{"formula": "CuMn₂Br₅", "sg": "Cm", "xc": "r2SCAN+U+rVV10", "calculated direct gap Eg^dir [eV]": 2.60}
{"formula": "Ba₂CdS₃", "sg": "Pnma", "xc": "HSE06", "calculated direct gap Eg^dir [eV]": 3.16, "calculated energy gap including spin-orbit interaction [eV]": 3.14}
{"formula": "CdCl₂ (cadmium(II) chloride)", "sg": "P3̄m1", "xc": "HSE06", "calculated direct gap Eg^dir [eV]": 5.13, "calculated energy gap including spin-orbit interaction [eV]": 4.98, "measured": "CdCl2 (R-3m): band gap = 6.4 eV (single crystal, near-normal-incidence reflectance)"}
{"formula": "CaInVCl6", "sg": "P312", "xc": "HSE06", "calculated direct gap Eg^dir [eV]": 1.80}
{"formula": "Fr₂NaYCl₆", "sg": "Fm3̄m", "xc": "HSE06", "calculated direct gap Eg^dir [eV]": 6.53, "calculated energy gap including spin-orbit interaction [eV]": 6.49, "calculated spin-orbit-corrected direct band-gap energy [eV]": 6.49}
{"formula": "Li2Ga2Te3Se", "sg": "C2", "xc": "HSE06", "calculated direct gap Eg^dir [eV]": 2.70, "calculated energy gap including spin-orbit interaction [eV]": 2.42, "calculated spin-orbit-corrected direct band-gap energy [eV]": 2.48}
{"formula": "RaSe₃", "sg": "P4̄2₁m", "xc": "HSE06", "calculated direct gap Eg^dir [eV]": 2.04, "calculated energy gap including spin-orbit interaction [eV]": 1.84, "calculated spin-orbit-corrected direct band-gap energy [eV]": 1.94}
{"formula": "C₆H₈BaN₆O₈", "sg": "P1̄", "xc": "HSE06", "calculated direct gap Eg^dir [eV]": 6.07, "calculated energy gap including spin-orbit interaction [eV]": 6.03}
{"formula": "LiUTiS₄", "sg": "Imma", "xc": "HSE06", "calculated direct gap Eg^dir [eV]": 1.55}
{"formula": "Ag₃Fe(CN)₆ (silver ferricyanide)", "sg": "P3̄1m", "xc": "HSE06", "calculated direct gap Eg^dir [eV]": 2.43}
{"formula": "CsAlP2Se3S4", "sg": "C2", "xc": "HSE06", "calculated direct gap Eg^dir [eV]": 2.95, "calculated energy gap including spin-orbit interaction [eV]": 2.93}
{"formula": "Sc₂Se₃ (scandium(III) selenide)", "sg": "R3̄", "xc": "HSE06", "calculated direct gap Eg^dir [eV]": 2.09, "calculated energy gap including spin-orbit interaction [eV]": 1.68, "calculated spin-orbit-corrected direct band-gap energy [eV]": 1.93, "measured": "Sc2Se3 (Fddd): band gap = 2.13 eV"}
{"formula": "Ca₃CoScO₆", "sg": "R3̄c", "xc": "GW (G0W0@r2SCAN)", "calculated direct gap Eg^dir [eV]": 3.73, "spectral weight of the quasiparticle peak at the VBM": 0.71, "quasiparticle residue at the bottom of the conduction band": 0.71}
{"formula": "NiSi₄P₄", "sg": "P1", "xc": "HSE06", "calculated direct gap Eg^dir [eV]": 0.88, "calculated energy gap including spin-orbit interaction [eV]": 0.13, "calculated spin-orbit-corrected direct band-gap energy [eV]": 0.86}
{"formula": "RbNaMnCl6", "sg": "P312", "xc": "HSE06", "calculated direct gap Eg^dir [eV]": 2.47}
{"formula": "CaZn₂WN₄", "sg": "Pmn2₁", "xc": "HSE06", "calculated direct gap Eg^dir [eV]": 4.00, "calculated energy gap including spin-orbit interaction [eV]": 3.47, "calculated spin-orbit-corrected direct band-gap energy [eV]": 3.98}